Computed values

Formula & Space group & Case & Theory & Remark & Highest optical phonon frequency at Γ [cm⁻¹] & measured \\
\hline
rhombohedral ZnGeN$_2$ & R3m & - & PET-OMat-S (machine-learned potential) & without LO-TO splitting & 732 & ZnGeN2 (Pna21): highest zone-centre phonon = 785.9 cm⁻¹ (single crystal, polarized micro-Raman) \\
ordered W$_{0.5}$Mo$_{0.5}$Te$_2$ & - & isolated sheet, +1.6% biaxial strain in its plane & DFT (PBEsol) & without LO-TO splitting & 284 & - \\
zinc-blende BeO & - & +1.6% biaxial strain in the (111) plane & DFT (PBE) & without LO-TO splitting & 689 & unstrained BeO (bromellite, P63mc): highest zone-centre phonon = 1097 cm⁻¹ (Raman) \\
tetragonal SrTiO$_3$ & P4mm & - & rigid-ion Morse (force field) & doubtful; without LO-TO splitting & 690 & SrTiO3 (cubic perovskite, Pm-3m): highest zone-centre phonon = 546 cm⁻¹ (earlier experimental reports) \\
trigonal Hg$_6$SSe$_3$Te$_2$ & P3m1 & - & Stillinger-Weber (force field) & without LO-TO splitting & 326 & - \\
fluorite-type CoSi2 & Fm-3m & - & r2SCAN meta-GGA & without LO-TO splitting & 351 & - \\
hexagonal Zr$_2$InSi & P6$_3$/mmc & - & MACE-MPA-0 (machine-learned potential) & without LO-TO splitting & 360 & - \\
wurtzite ZnS & P6$_3$mc & +2.4% uniaxial strain along [11-20], other dimensions held & DFT-LDA & without LO-TO splitting & 355 & unstrained ZnS (F-43m): highest zone-centre phonon = 278 cm⁻¹ (at 16 K, by Raman scattering) \\
Al5P4As & I-4 & - & r2SCAN meta-GGA & without LO-TO splitting & 435 & - \\
hcp Sn & - & - & BLYP & without LO-TO splitting & 60 & Sn (β-Sn, I41/amd): highest zone-centre phonon = 126.6 cm⁻¹ (Γ5 mode, zero-pressure value of fit to pressure data, Raman spectroscopy) \\
tetragonal GaAl$_2$P$_3$ & I-4m2 & -1% biaxial strain in the (100) plane & DFT (PBEsol) & without LO-TO splitting & 453 & - \\
Ba3Zr2SnO9 & P4/mmm & - & MACE-MPA-0+D3(BJ) (machine-learned potential) & without LO-TO splitting & 721 & - \\
hexagonal MoCoGe & P-62m & - & PET-OMat-S (machine-learned potential) & without LO-TO splitting & 297 & - \\
tetragonal La$_2$FeScO$_6$ & P4/mmm & - & CHGNet 0.3.0 (machine-learned potential) & without LO-TO splitting & 802 & - \\
tetragonal Sc$_2$AlN$_3$ & I4/mmm & - & optB86b-vdW & without LO-TO splitting & 711 & - \\
rhombohedral InGaNAs & R3m & - & SevenNet-l3i5 (machine-learned potential) & without LO-TO splitting & 417 & - \\
monoclinic TaAsO & P2$_1$/c & - & MACE-MPA-0 (machine-learned potential) & without LO-TO splitting & 440 & - \\
hexagonal WSiC$_2$ & P6$_3$mc & -1.5% biaxial strain in the (0001) plane & DFT (PBE) & without LO-TO splitting & 793 & - \\
MoS$_2$ & - & isolated sheet & revTPSS & without LO-TO splitting & 469 & - \\
hexagonal HfN & P6$_3$/mmc & +1.6% uniaxial strain along [0001], other dimensions held & PET-MAD-S 1.6 (machine-learned potential) & without LO-TO splitting & 600 & - \\
monoclinic In$_2$GaPAs$_2$ & Cm & - & SevenNet-l3i5 (machine-learned potential) & without LO-TO splitting & 329 & - \\
hexagonal WSi$_2$ & - & -4.5% biaxial strain in the (0001) plane & DFT (PBEsol) & without LO-TO splitting & 498 & WSi2 (I4/mmm): highest zone-centre phonon = 450 cm⁻¹ (film, Raman scattering) \\
orthorhombic SbB$_3$N$_4$ & Pmm2 & - & GFN1-xTB (tight binding) & without LO-TO splitting & 1606 & - \\
2H-SiC & - & -1.5% uniaxial strain along [11-20], other dimensions held & GFN1-xTB (tight binding) & without LO-TO splitting & 723 & unstrained SiC (3C (zinc blende), F-43m): highest zone-centre phonon = 797.5 cm⁻¹ (292 K, FTIR reflectance) \\